When ordered Sn₀.₁₂₅Si₀.₃₇₅Ge₀.₅ in Cm, monoclinic is calculated with GGA-PBEsol, the mean atomic volume is 22.9 Å³/atom.
We ran PBE+U on Cr₂TiLi₆F₁₈ in P3̄m1, trigonal and found that its mean atomic volume is 10.9 Å³/atom.
When CsS₂O₆ in Fd3̄m, cubic is calculated with r2SCAN+D4, the mean atomic volume is 10.9 Å³/atom.
When RuO₂ in P4₂/mnm, tetragonal is calculated with GFN1-xTB (tight binding), the mean atomic volume is 10.5 Å³/atom. Measurements on it find a volume of 10.45 Å³/atom (diffraction).
When ordered In₀.₅Ga₀.₅N in P3m1, trigonal is calculated with r²SCAN, the mean atomic volume is 13.6 Å³/atom.
We ran r²SCAN on SbFeO₂F₂ in C2/c, monoclinic and found that its mean atomic volume is 13.1 Å³/atom. As measured, it has a volume of 13.15 Å³/atom (293 K, diffraction).
We ran DFT-LDA on ScGaLu₂O₆ in P6̄m2, hexagonal (+4.5% uniaxial strain parallel to [11̄00]) and found that its mean atomic volume is 12.3 Å³/atom.
We ran GGA-PBEsol on InBiS₃ in P2₁/m, monoclinic and found that its mean atomic volume is 24.8 Å³/atom.
We ran r²SCAN on LuTaO4 in Cmc21 (at 10 GPa) and found that its mean atomic volume is 12.1 Å³/atom. Experiment gives LuTaO4 (P2/c) at ambient pressure a volume of 11.92 Å³/atom (diffraction).
We ran MACE-MPA-0 (machine-learned potential) on B32 ZnLi and found that its mean atomic volume is 14.7 Å³/atom. Experimentally, it has a volume of 15.14 Å³/atom (diffraction).
When SnSi₂Ge₃ in Cm, monoclinic (chemically ordered, Imm2) is calculated with PET-OMAD-S (machine-learned potential), the mean atomic volume is 23.4 Å³/atom.
We ran GGA-PBE on Mn₂KAs₂ in I4/mmm, tetragonal (remark: not the ground state) and found that its mean atomic volume is 20.8 Å³/atom.